Calculated properties

| compound | symmetry | system | lab value | functional | remark | result |
|---|---|---|---|---|---|---|
| monoclinic NbTi3O8 | C2/m, monoclinic | - | - | DFT-HSE06 | - | average DOS within approximately ±0.4 eV of the Fermi level 0.368 states/eV per atom |
| triclinic CuHgF5 | P-1, triclinic | neutral fluorine monovacancy (V_F) (next to 2 Cu), 28-atom cell | - | DFT-PBEsol | - | mean outward displacement of first-shell atoms from the defect site -0.092 angstrom; maximum host-atom displacement 0.432 angstrom |
| cubic TaPtCuZn | F-43m, cubic | (1 1 0) facet, 4.3 Å film | - | DFT-PBEsol | - | surface energy σ 1.91 J m-2 |
| orthorhombic Ca3MgO4 | Pmmm, orthorhombic | neutral magnesium monovacancy (V_Mg), 32-atom cell, from the pure elements | - | DFT-r2SCAN | - | E_f 7.85 eV |
| rhombohedral Cd7S6Se | R3m, rhombohedral | arsenic atom occupying a sulfur lattice site (As_S) (site 2 of 6), 1 in 18 | - | DFT-r2SCAN | - | energy of substitution 2.57 eV |
| NbNiGe | I4/mmm | Ga substituting for Ge, 1 in 10 | - | DFT-PBEsol | - | energy of substitution 0.45 eV |
| monoclinic Ga6P5Sb | Cm, monoclinic | neutral phosphorus monovacancy (V_P) (site 1 of 3), 36-atom cell | - | DFT-r2SCAN | - | calculated largest gap near EF 0.451 eV; calculated energy of the lowest unoccupied state relative to the highest occupied state 0.000 eV |
| hexagonal Y2TeS | P63/mmc, hexagonal | - | - | DFT (LDA) | doubtful: it includes the strain energy of another functional's geometry | ΔHf -1.93 eV per atom |
| Mo4Co3 | Cmmm | neutral Mo-on-Co antisite, 28-atom cell | - | r2SCAN+rVV10 | - | average DOS within approximately ±0.4 eV of the Fermi level 0.991 states/eV per atom |
| orthorhombic CaZn2Sb2 | Amm2, orthorhombic | - | CaZn2Sb2 (P-3m1): volume = 25.50 Å³/atom (diffraction) | PET-OMat-S (machine-learned potential) | - | atomic volume 26.5 Å^3/atom |
| trigonal HfSn3S7Te | P3m1, trigonal | scandium atom occupying a hafnium lattice site (Sc_Hf), 1 in 4 | - | r2SCAN+D3(BJ) | - | energy of substitution 0.35 eV |
| cubic InAu3 | Fm-3m, cubic | - | - | rSCAN | - | calculated band gap 0.00 eV |